Task: estimate the WC result for the (10-10) surface of LiIO3 (space group P63) (14.0 Å film).
Answer: E_vac − E_VBM 6.47 eV

Q: What does DFT-LDA give for the (001) monoclinic MgGeO3 surface (space group C2/m) (12.5 Å film)?
A: The E_vac − E_VBM is 6.60 eV.

Task: estimate the PBE+D3(BJ) result for an isolated sheet of monoclinic W3S4Se2 (space group Cm) (2 layers) (remark: doubtful).
Answer: E_vac − E_VBM 4.60 eV

Q: What does DFT-LDA give for the (11-20) surface of GaAlAsSb (space group R3m) (10.6 Å film)?
A: The E_vac − E_VBM is 5.07 eV.

Task: estimate the r2SCAN meta-GGA result for the (110) tetragonal ordered Ba0.5Sr0.5O surface (space group P4/mmm) (10.7 Å film).
Answer: E_vac − E_VBM 3.11 eV

Q: What does PBE0@PBE give for an isolated sheet of monoclinic BiSbTe3 (space group P2/m) (2 layers)?
A: The E_vac − E_VBM is 5.16 eV.

Q: What does PW91 give for a thin (001)-oriented layer of Sc2InN3 (about 10 Å thick ({110} on the underlying cubic axes))?
A: The E_vac − E_VBM is 3.76 eV.

Task: estimate the r2SCAN meta-GGA result for the (010) monoclinic ZnSiPAs surface (space group Cc) (11.6 Å film).
Answer: E_vac − E_VBM 5.60 eV

Q: What does PBE0@PBE give for the (010) facet of demicheleite-(I) (BiSI) (4.2 Å film)?
A: The E_vac − E_VBM is 7.28 eV.
Experimentally, BiSI (Pnma) has an ionisation energy of 6.1 eV (approximate; BiOI contamination observed on sample surface).

Task: estimate the PBEsol+D3(BJ) result for the (11-20) rhombohedral AgTlSe2 surface (space group R3m) (4.3 Å film).
Answer: E_vac − E_VBM 5.54 eV

Q: What does DFT (PBEsol) give for a (001) film of HfO2 (about 10 Å thick, with Se for the outermost O)?
A: The E_vac − E_VBM is 6.60 eV.

Q: What does DFT (PBEsol) give for the (10-10) InN surface (6.2 Å film)?
A: The E_vac − E_VBM is 5.37 eV.

Q: What does PW91 give for the (11-20) trigonal CdHgZnSe3 surface (space group P3m1) (6.3 Å film)?
A: The E_vac − E_VBM is 5.56 eV.

Q: What does DFT-LDA give for an isolated sheet of monoclinic WSSe (space group Cm) (2 layers)?
A: The E_vac − E_VBM is 4.99 eV.

Q: What does PBE+D3(BJ) give for the (100) surface of rutile SnO2 (space group P42/mnm) (9.6 Å film)?
A: The E_vac − E_VBM is 8.00 eV.
Experimentally, SnO2 (rutile, P42/mnm) has an ionisation energy of 8.5 eV.

Task: estimate the DFT (PBEsol) result for the (10-10) hexagonal KSnAs surface (space group P63mc) (7.1 Å film).
Answer: E_vac − E_VBM 3.22 eV

Task: estimate the HSE06@PBE result for the (100) tetragonal BaCdPF surface (space group P4/nmm) (4.3 Å film).
Answer: E_vac − E_VBM 4.11 eV

Q: What does r2SCAN meta-GGA give for an isolated sheet of SnSSe (remark: doubtful)?
A: The E_vac − E_VBM is 6.41 eV.

Task: estimate the DFT (PBE) result for a thin (001)-oriented layer of GeO2 (about 9 Å thick, with S for the outermost O).
Answer: E_vac − E_VBM 6.94 eV

Q: What does DFT (PBE) give for the (100) orthorhombic MgCoO2 surface (space group Pmn21) (8.2 Å film) (remark: not the ground state)?
A: The E_vac − E_VBM is 3.74 eV.

Task: estimate the PBE+D3(BJ) result for the (110) surface of pyrite-type ZnSe2 (space group Pa-3) (6.6 Å film).
Answer: E_vac − E_VBM 5.03 eV

Task: estimate the r2SCAN+D4 result for the (110) CdTe surface (7.0 Å film).
Answer: E_vac − E_VBM 5.48 eV
In experiments on it, the ionisation energy is 5.8 eV ((110) face).

Q: What does r2SCAN meta-GGA give for an isolated sheet of PVC2 (remark: doubtful)?
A: The E_vac − E_VBM is 6.44 eV.

Task: estimate the PBE0@PBE result for the (11-20) trigonal ordered Ga0.5Al0.5Sb surface (space group P3m1) (8.8 Å film).
Answer: E_vac − E_VBM 5.53 eV

Task: estimate the HSE03 result for the (11-20) trigonal HgZnSeTe surface (space group P3m1) (10.8 Å film).
Answer: E_vac − E_VBM 5.73 eV

Q: What does DFT (PBE) give for the (110) cubic Na3Bi surface (space group Fm-3m) (5.4 Å film)?
A: The E_vac − E_VBM is 3.16 eV.

Task: estimate the r2SCAN meta-GGA result for an isolated sheet of β-H2NiO2 (2 layers).
Answer: E_vac − E_VBM 2.81 eV

Q: What does DFT (PBE) give for the (11-20) surface of ScInN2 (space group P3m1) (3.5 Å film)?
A: The E_vac − E_VBM is 4.47 eV.

Task: estimate the r2SCAN meta-GGA result for the (100) surface of SiGe (space group Iba2) (10.2 Å film, hydrogen-capped).
Answer: E_vac − E_VBM 4.25 eV

Task: estimate the DFT-LDA result for an isolated sheet of monoclinic ordered W0.75Mo0.25S2 (space group Cm) (1 layer).
Answer: E_vac − E_VBM 6.10 eV

Q: What does PBE+D3(BJ) give for an isolated sheet of rhombohedral ordered GaTe0.5Se0.5 (space group R3m) (1 layer) (remark: doubtful)?
A: The E_vac − E_VBM is 5.06 eV.

Task: estimate the DFT (PBE) result for a (001) film of MgS (about 10 Å thick).
Answer: E_vac − E_VBM 5.60 eV